Calculations on a two-dimensional crystal of Nb1 S1 Se1 with r²SCAN (remark: doubtful) yield a work function Φ of 5.78 eV. With GGA-PBE, we obtain for orthorhombic Mo1 Nb2 Se8 W1 [Pmm2, orthorhombic] (-2.25% uniaxial strain along [001], other dimensions held) (remark: doubtful: the average over energy may be far from the value at the Fermi level itself, and can even change the other way) a near-Fermi-level density of states (DOS, window half-width ≈ 0.4 eV) of 0.467 states/eV per atom. With PET-OMat-S (machine-learned potential), we obtain for orthorhombic Co1 Mn1 [Pmmn, orthorhombic] a volume per atom of 10.3 A^3/atom. Calculations on rhombohedral octalithium plumbate [R-3, rhombohedral] with GGA-PBE yield an effective mass of electrons of 0.69 mₑ. With SevenNet-l3i5 (machine-learned potential), we obtain for tetragonal Hf1 O6 Pb2 Sn1 [I4/m, tetragonal] (+1.6% biaxial strain in the (100) plane) an energy relative to the unstrained structure of 5.845 meV/atom and an avg. in-plane stress (+ = tension) of 4.072 GPa. With GFN1-xTB (tight binding), we obtain for monoclinic As3 B5 In1 N3 [Cm, monoclinic] (remark: without LO-TO splitting) a highest phonon wavenumber at q = 0 (without LO–TO splitting) of 1265 cm^-1. With GGA-PBE, we obtain for rhombohedral Ge3 Si2 [R3m, rhombohedral] (-2.4% biaxial strain in the (0001) plane, other dimensions held) (remark: doubtful: the gap is so narrow that the bands may be inverted) a hole conductivity effective mass (directional harmonic mean) of 0.120 mₑ. Calculations on cubic zinc selenide (-3% biaxial strain in the (001) plane) with PET-MAD-S 1.6 (machine-learned potential) yield a volume per atom of 22.1 A^3/atom. In experiments on unstrained ZnSe (F-43m), the volume is 22.76 Å³/atom (diffraction).